Compound; Symmetry; Case; Method; Remark; Result; experiment
HfSn3SSe7; #156; -; HLE17; -; mh* (harmonic average over directions) 0.360 mₑ; -
Mg2Sc3Ag; P4/mmm; -; PET-OMat-S (machine-learned potential); -; frequency of the lowest Γ-point optical mode (negative values denote imaginary frequencies) 86.37 cm⁻¹; -
Cs2VI3F; Immm; -; AM05; -; atomic volume 36.2 A^3/atom; -
Sc3Br2ClI6; #8; -; LDA; doubtful; mh* (harmonic average over directions) 1.768 mₑ; -
zinc-blende SnC; -; -; GAM; -; atomic volume 16.6 A^3/atom; -
CaGaH5; #4; (001) plane strained biaxially by +2%; HSE06; -; atomic volume 10.9 A^3/atom; -
Fr2K4I4BrCl; #8; -; r2SCAN; -; "mean separation ⟨d⟩ between bromine and its 6 closest neighbors 3.588 angstrom; mean separation ⟨d⟩ between chlorine and its 6 closest neighbors 3.346 angstrom"; -
Ba2GeO4; #139; +2% uniaxial deformation along [001]; PBEsol+D3; without LO-TO splitting; top zone-centre optical mode 506 cm⁻¹; -
MgCdZn2S4; #82; -; r2SCAN; -; static εr 8.1; -
ReInAl2; #139; -; HSE06; without LO-TO splitting; top zone-centre optical mode 319 cm⁻¹; -
ordered InSe0.75S0.25; #160; +2% (0001) biaxial strain, out-of-plane dimension fixed; LDA; -; theoretical Eg^dir 0.194 eV; -
LiHgBiF6; P3; -; PBEsol; -; ΘD (elastic) 266.9 K; -
ordered AlP0.75As0.25; #115; (001) plane strained biaxially by +2%; MACE-MPA-0 (machine-learned potential); without LO-TO splitting; top zone-centre optical mode 433 cm⁻¹; -
CrW2; #12; -; r2SCAN; -; frequency of the lowest Γ-point optical mode (negative values denote imaginary frequencies) 124.6 cm⁻¹; -
ZrTi2N3; #123; -; vdW-DF3-opt1; -; E_f -1.97 eV per atom; -
ordered Sr0.5Ca0.5Br; #166; -1.5% uniaxial deformation along [1-100]; PET-OMat-S (machine-learned potential); without LO-TO splitting; top zone-centre optical mode 156 cm⁻¹; -
MgV2S2O4; #12; -; r²SCAN0; -; theoretical E_gap 3.24 eV; -
Zr2Ti2PbP; I4mm; -; r2SCAN; -; near-Fermi-level density of states (DOS, window half-width ≈ 0.2 eV) 0.757 states/eV per atom; -
CrIr2; #12; -; vdW-DF-cx; -; magnetic moment per atom 0.00 μ_B/atom; -
Y2TiAlC; #123; -; rSCAN; -; near-Fermi-level density of states (DOS, window half-width ≈ 0.4 eV) 0.714 states/eV per atom; -
BaPt4Cd; F-43m; -2% biaxial strain in the (001) plane; PBEsol; -; atomic volume 18.7 A^3/atom; -
Na2YBiSe4; #10; -; r²SCAN+SOC; -; mh* (harmonic average over directions) 0.466 mₑ; -
Ta5VCN2; #156; -; r2SCAN; -; "theoretical density 14.07 g/cm^3; mean nearest-neighbour (NN) spacing 2.144 angstrom; unit cell dimension a 3.068 angstrom; c-axis lattice parameter 14.42 angstrom; mean bond length between the V site and its 3 nearest neighbours 2.055 angstrom"; -
Ba4PbO5; #79; +3% (001) biaxial strain, out-of-plane dimension fixed; r2SCAN; -; "mean nearest-neighbour (NN) spacing 2.638 angstrom; minimum distance from Pb to its nearest neighbors 2.148 angstrom; largest Pb–ligand distance in the first coordination shell 2.148 angstrom"; -
MgLu2IrO6; #148; -; PBEsol+U; -; "near-Fermi-level density of states (DOS, window half-width ≈ 0.2 eV) 0.533 states/eV per atom; spin polarization near the Fermi level -51.36 %; largest atomic spin magnetic moment 0.514 μB"; -
Mg4InSn; #123; -; vdW-DF2; -; near-Fermi-level density of states (DOS, window half-width ≈ 0.2 eV) 0.335 states/eV per atom; -
Nb3Al5; #65; -; SevenNet-0 (machine-learned potential); doubtful: it relaxed to a cell whose proportions differ from the given one's by over 8%; atomic volume 16.5 A^3/atom; -
Si2CN4; Aea2; -; r2SCAN; -; "frequency of the lowest Γ-point optical mode (negative values denote imaginary frequencies) 98.95 cm⁻¹; average high-frequency dielectric constant 3.342; static refractive index n(0) averaged over directions 1.828"; -
Cs3BS3; #176; -; PBEsol; -; atomic volume 49.4 A^3/atom; Cs3BS3 (P21/c): volume 33.02 Å³/atom (diffraction)
wurtzite InAs; #186; +2% uniaxial deformation along [11-20]; HSE06; -; "theoretical Eg^dir 0.342 eV; strain energy per atom 2.759 meV per atom; longitudinal stress in uniaxial tension (+) or compression (−) 1.573 GPa"; InAs (wurtzite, P63mc): band gap 0.44 eV (nanostructure, 300 K, polarized photocurrent spectroscopy)
KSbTe2; #166; -; PBEsol+D3(BJ); doubtful: it includes the strain energy of another functional's geometry; E_f -0.47 eV per atom; -
RhAsSe; P213; -1.5% biaxial strain in the (111) plane; PET-OMAD-S (machine-learned potential); -; atomic volume 17.0 A^3/atom; -